Crystal; Symmetry; System; Method; Remark; Result; measured
Sc3RhAl3Sn2; P-62m; -; r²SCAN; -; "resistivity from phonons at 300 K (in the basal plane) 32.34 μΩ cm; resistivity from phonons at 300 K (along c) 34.77 μΩ cm; electron-phonon coupling constant λ 0.248; electrons' mean free path at 300 K 8.796 nm"; -
Au3 Pd1; P63/mmc, no. 194; in the Au3Cu lattice; GGA-PBEsol; -; "resistivity from phonons at 300 K (in the basal plane) 2.195 μΩ cm; resistivity from phonons at 300 K (along c) 2.676 μΩ cm; electron-phonon coupling constant λ 0.105; electrons' mean free path at 300 K 43.72 nm"; -
Ta1 V1; P4/nmm, no. 129; -; GGA-PBEsol; -; "resistivity from phonons at 300 K (in the basal plane) 26.74 μΩ cm; resistivity from phonons at 300 K (along c) 29.85 μΩ cm; electron-phonon coupling constant λ 1.272; electrons' mean free path at 300 K 1.826 nm"; Ta0.5V0.5 (alloy, Im-3m): electron–phonon coupling constant = 0.558 (by McMillan's formula, McMillan formula)
AuAg2Zn; I4/mmm; on the lattice of AuCu2Zn; r²SCAN; -; "resistivity from phonons at 300 K (in the basal plane) 2.582 μΩ cm; resistivity from phonons at 300 K (along c) 2.677 μΩ cm; electron-phonon coupling constant λ 0.195; electrons' mean free path at 300 K 31.51 nm"; -
Nb3W5; P4/mmm; -; r²SCAN; -; "resistivity from phonons at 300 K (in the basal plane) 5.118 μΩ cm; resistivity from phonons at 300 K (along c) 7.753 μΩ cm; electron-phonon coupling constant λ 0.264; electrons' mean free path at 300 K 17.06 nm"; -
Cu1 Hf1 Ti1 Zn1; P4mm, no. 99; in the HfTiAuCu lattice; r²SCAN; -; "resistivity from phonons at 300 K (in the basal plane) 16.98 μΩ cm; resistivity from phonons at 300 K (along c) 78.57 μΩ cm; electron-phonon coupling constant λ 0.242; electrons' mean free path at 300 K 8.429 nm"; -
La4 P3 Se1; I4/mmm, no. 139; in the Y4P3Se lattice; GGA-PBEsol; -; "resistivity from phonons at 300 K (in the basal plane) 21.41 μΩ cm; resistivity from phonons at 300 K (along c) 23.27 μΩ cm; electron-phonon coupling constant λ 0.237; electrons' mean free path at 300 K 11.96 nm"; -
Cu1 Rh1 Si2 Ti1; I-4m2, no. 119; in the ZrRhCuSi2 lattice; r²SCAN; -; "resistivity from phonons at 300 K (in the basal plane) 54.01 μΩ cm; resistivity from phonons at 300 K (along c) 44.94 μΩ cm; electron-phonon coupling constant λ 0.554; electrons' mean free path at 300 K 3.188 nm"; -
fcc aluminum; -; -3.6% strain along [111], no Poisson relaxation; r²SCAN; -; "resistivity from phonons at 300 K (in the basal plane) 1.753 μΩ cm; resistivity from phonons at 300 K (along c) 1.875 μΩ cm; electron-phonon coupling constant λ 0.323; electrons' mean free path at 300 K 32.31 nm"; "unstrained Al (Fm-3m): resistivity = 2.8 μΩ cm (bulk), electron–phonon coupling constant = 0.38 (by McMillan's formula); unstrained Al (fcc, Fm-3m): resistivity = 2.65 μΩ cm (300 K)"
B4 Ti1 Zr1; P6/mmm, no. 191; superlattice with a 1 + 1 repeat; r²SCAN; doubtful: two programs disagree under PBEsol; "resistivity from phonons at 300 K (in the basal plane) 5.277 μΩ cm; resistivity from phonons at 300 K (along c) 7.699 μΩ cm; electron-phonon coupling constant λ 0.116"; -
Co6 Ta1 W1; P4/mmm, no. 123; -; r²SCAN; -; "resistivity from phonons at 300 K (in the basal plane) 13.49 μΩ cm; resistivity from phonons at 300 K (along c) 14.75 μΩ cm; electron-phonon coupling constant λ 0.195; electrons' mean free path at 300 K 10.85 nm"; -
Nb1 P1 V1; P-62m, no. 189; -; GGA-PBEsol; doubtful; "resistivity from phonons at 300 K (in the basal plane) 86.13 μΩ cm; resistivity from phonons at 300 K (along c) 58.73 μΩ cm; electron-phonon coupling constant λ 0.222; electrons' mean free path at 300 K 4.744 nm"; -